Q: What does r2SCAN give for Mn3Ru3BAs2 in P-6?
A: The volume is 14 Å³ per atom.

Q: What does r2SCAN give for monoclinic CsKFe₂Se₄ in C2, No. 5?
A: The volume is 31 Å³ per atom.

Q: What does r2SCAN give for monoclinic RhIrSi₂ in P2₁/m, No. 11 (without spin polarization)?
A: The volume is 14 Å³ per atom.

Task: estimate the r2SCAN result for orthorhombic MgMnSe₂ in Pmma, No. 51.
Answer: volume 20 Å³ per atom

Measurements on Rb4CdV5O15Cl (P4) find a volume of 17.76 Å³/atom (diffraction).
Q: What does r2SCAN give for Rb4CdV5O15Cl in P4?
A: The volume is 18 Å³ per atom.

In the lab, Li2GeO3 (Cmc21) shows a volume of 10.66 Å³/atom (diffraction).
Task: estimate the r2SCAN0 result for Li2GeO3 in Cmc21.
Answer: volume 10 Å³ per atom

Task: estimate the r2SCAN result for tetragonal Nb₃MnCo₄B₂ in P4/mbm, No. 127.
Answer: volume 12 Å³ per atom

Q: What does r2SCAN+rVV10 give for double perovskite Cs₂BiCuCl₆?
A: The volume is 28 Å³ per atom.

Q: What does r2SCAN give for monoclinic AgBiO₂ in C2/c, No. 15 (without spin polarization)?
A: The volume is 19 Å³ per atom.

Task: estimate the r2SCAN result for tetragonal Li₂Sr₂Ni₂N₃ in I4/mmm, No. 139.
Answer: volume 16 Å³ per atom

Q: What does r2SCAN give for CsBiO3 in R-3?
A: The volume is 20 Å³ per atom.

Q: What does r2SCAN give for K2AgCuO4 in Amm2?
A: The volume is 18 Å³ per atom.